Calculated properties

Task: estimate the HSE06 result for Cs5F4I in C2/m.
Answer: calculated minimum direct band gap 4.280 eV

Task: estimate the MACE-MPA-0 (machine-learned potential) result for Sr2TaNO3 in Cmcm.
Answer: K0 120 GPa

Q: What does PBEsol give for Sr2Ni2OSe2F2 in I4/mmm (at a pressure of 12 GPa) (remark: without LO-TO splitting)?
A: The highest optical phonon frequency at Γ is 525 cm-1.

Q: What does LDA give for MgSbSeSI in C2/m?
A: The volume is 25 Å^3/atom.

Q: What does TM give for FePb in P6/mmm?
A: The volume is 19 Å^3/atom.

Q: What does HSE06 give for SrYCuSe3 in Cmcm (lattice parameters set to BaYCuSe3 values)?
A: The calculated energy gap is 2.0 eV.

As measured, unstrained KNbO3 (Amm2) has an electronic permittivity of 4.5 (single crystal, at 1060 nm, square of refractive index at 1.06 um) and a refractive index of 2.3. As measured, unstrained KNbO3 (orthorhombic, Amm2) has a size of the birefringence of 0.1323 (single crystal, at 1064 nm).
Task: estimate the PBEsol result for KNbO3 in P4mm (+1% uniaxial strain along [001]).
Answer: lowest optical-branch frequency at the BZ center (negative for an imaginary mode) -84.88 cm-1, average high-frequency dielectric constant 5.629, orientationally averaged refractive index in the long-wavelength limit 2.373 and birefringence (ne − no) -0.257

Task: estimate the GW (G0W0 from r²SCAN) result for YSc2InN4 in P4mm (+2.25% biaxial strain in the (001) plane, other dimensions held).
Answer: calculated energy gap 1.5 eV

Q: What does HSE06 give for NaTe in Pbam?
A: The calculated energy gap is 0.7 eV.

Task: estimate the optB88-vdW result for ScAuTe3 in Cmc2_1 (remark: doubtful: it includes the strain energy of another functional's geometry).
Answer: enthalpy of formation -0.5 eV atom⁻¹

Q: What does LDA give for YScIn2N4 in P2/m?
A: The CBM effective mass is 0.36 m_0.

Task: estimate the PBEsol result for BaAlGaSe4 in Ama2 (+1.5% uniaxial strain parallel to [001]) (remark: without LO-TO splitting).
Answer: highest optical phonon frequency at Γ 379 cm-1

Task: estimate the r²SCAN result for ZrGa2 in Cmcm (remark: without LO-TO splitting).
Answer: highest optical phonon frequency at Γ 251 cm-1

As measured, LaGa2 (P6/mmm) has a band gap of 0 eV (a metal, no gap).
Task: estimate the PBEsol result for LaGa2 in Fd-3m.
Answer: calculated energy gap 0.0 eV

Q: What does r²SCAN give for Ag5Si in P-62m?
A: The electronic DOS in a window of about ±0.2 eV centered on the Fermi energy is 0.336 states/eV per atom.

Task: estimate the HSE06 result for HfRh2Ni in P4/mmm.
Answer: volume 14 Å^3/atom

Task: estimate the PBEsol result for Al2CTe in I-42d.
Answer: θD from elastic constants 437.0 K

Q: What does PBEsol give for ordered MgAs0.5P3.5 in P1 ((001) biaxial strain, ε = +2%)?
A: The lowest optical-branch frequency at the BZ center (negative for an imaginary mode) is 103.3 cm-1.

Experiment gives RbLaS2 (R-3m) a band gap of 3.84 eV (doped, band edge in photoluminescence excitation).
Task: estimate the PBEsol result for RbLaS2 in R-3m.
Answer: calculated energy gap 2.5 eV

Q: What does optPBE-vdW give for Rh3AgGa2 in P2/m?
A: The volume is 15 Å^3/atom.

Task: estimate the RPA@r²SCAN result for CoPdSi in F-43m.
Answer: enthalpy of formation -0.3 eV atom⁻¹

Q: What does PBEsol give for InAl2BAs4 in R3m?
A: The isotropic shear modulus μ (Hill approximation) is 35.53 GPa, the modulus of elasticity (Hill average) is 91.69 GPa, the elastic tensor component C11 is 115.2 GPa, the elastic tensor component C12 is 51.30 GPa, the elastic tensor component C13 is 41.37 GPa and the elastic tensor component C33 is 161.8 GPa.

Task: estimate the PBEsol result for ScAlN2 in C2/m (-1% uniaxial strain along [100]).
Answer: calculated minimum direct band gap 1.679 eV

Q: What does PBEsol give for In2GaAl2As5 in I-4m2?
A: The hole eff. mass (directional harmonic avg.) is 0.094 m_0, the isotropic shear modulus μ (Hill approximation) is 33.92 GPa, the modulus of elasticity (Hill average) is 86.58 GPa, the elastic tensor component C11 is 116.9 GPa and the elastic tensor component C12 is 27.52 GPa.